## BBaF2GaO3 (space group P-62c)
DFT-r2SCAN results
volume: 12 Å³/atom
observed: BBaF2GaO3 (P63/m): volume 12.54 Å³/atom (diffraction)

## TiWGe2Si2 (space group C2)
DFT-r2SCAN results
volume: 15 Å³/atom

## Ba2O6SnTi (space group P4/mmm), +1% uniaxial deformation along [001]
rigid-ion Morse (force field) results
volume: 13 Å³/atom

## GeInNaS4 (space group P6_3), at 4 GPa
PET-OMAD-S (machine-learned potential) results
volume: 25 Å³/atom

## Cd3S2Se (space group P3m1), -1.5% (0001) biaxial strain
Stillinger-Weber (force field) results
volume: 25 Å³/atom

## Fe2CoNiB4 (space group Pm)
DFT-PBEsol results
volume: 8 Å³/atom

## Li3N (space group P6/mmm), -1.5% biaxial strain in the (10-10) plane
PET-MAD-S 1.6 (machine-learned potential) results
volume: 11 Å³/atom
observed: unstrained Li3N (P6/mmm): volume 11.36 Å³/atom (diffraction)

## AlN4Sc2Y (space group I-4m2), +1.5% (001) biaxial strain
PET-OMat-S (machine-learned potential) results
volume: 12 Å³/atom

## AlMn2Nb (space group Fm-3m), -0.5% (001) biaxial strain
SevenNet-0 (machine-learned potential) results
volume: 13 Å³/atom

## KO6ScSn2 (space group Pmm2), -0.75% (010) biaxial strain
PET-OMat-S (machine-learned potential) results
volume: 14 Å³/atom

## AsO10SbTa2 (space group Pm), at 10 GPa
PET-OMAD-S (machine-learned potential) results
volume: 13 Å³/atom

## GeO8Si3 (space group Immm)
DFT-PBE results
volume: 9 Å³/atom